With HSE06 hybrid DFT, we obtain for Ca₃Ga (P4/mmm, no. 123) (remark: without LO-TO splitting) a highest zone-center phonon of 170 cm-1.

Calculations on C₅H₅NO (P4₁2₁2, no. 92) (at 2 GPa) with DFT-LDA yield a theoretical band gap of 3.11 eV.

With DFT (PBEsol), we obtain for Al₅Fe₆Mn (Cmmm, no. 65) (-1% biaxial strain in the (001) plane) a volume of 11.2 Å³/atom.

With MACE-MPA-0 (machine-learned potential), we obtain for InOSc₂ (R3̄m, no. 166) a volume of 17.1 Å³/atom.

Calculations on GePdS (Pca2₁, no. 29) with r2SCAN meta-GGA yield a volume of 17.3 Å³/atom.

Calculations on matlockite-type BaClF with PBEsol+D3 yield a volume of 22.5 Å³/atom. Measurements on it find a volume of 23.25 Å³/atom (diffraction).

Calculations on VMnAl2 (P4/mmm) (+1.5% biaxial strain in the (001) plane) with DFT-LDA yield a magnetic moment of 0.48 μB/atom.

Calculations on C₂SiV (R3m, no. 160) with DFT (PBEsol) yield a bulk modulus of 212 GPa.

With LAK, we obtain for BiP₃Rh₄S₄ (R3, no. 146) a theoretical band gap of 1.34 eV.

With LAK, we obtain for K4Au2PBi (Amm2) (+2% uniaxial strain along [100], other dimensions held) a theoretical band gap of 1.29 eV.

With DFT (PBEsol), we obtain for Ni₃S₄Sn (P4̄3m, no. 215) a formation energy of -0.11 eV/atom.

With SCAN, we obtain for N₃Ti₂Y (I4/mmm, no. 139) (+1% biaxial strain in the (001) plane) (remark: doubtful: the average over energy may be far from the value at the Fermi level itself, and can even change the other way) a density of states within about 0.2 eV of the Fermi level of 0.408 states/eV per atom.

Calculations on Cl₆CsV (C2/m, no. 12) with SevenNet-0 (machine-learned potential) yield a volume of 32.4 Å³/atom.

With MACE-MPA-0 (machine-learned potential), we obtain for ordered In₀.₄Ga₀.₆P (Imm2, no. 44) (+0.8% biaxial strain in the (100) plane) an energy relative to the unstrained cell of 1.342 meV/atom and a mean in-plane stress, positive in tension of 1.154 GPa.

Calculations on PdAu8 (I4/mmm) with r2SCAN meta-GGA yield a volume of 17.2 Å³/atom.

Calculations on U3O8 (P-62m) (started as P-62m) with MACE-MPA-0 (machine-learned potential) yield a volume of 15.4 Å³/atom. Experimentally, U3O8 (C222) has a volume of 15.08 Å³/atom (diffraction).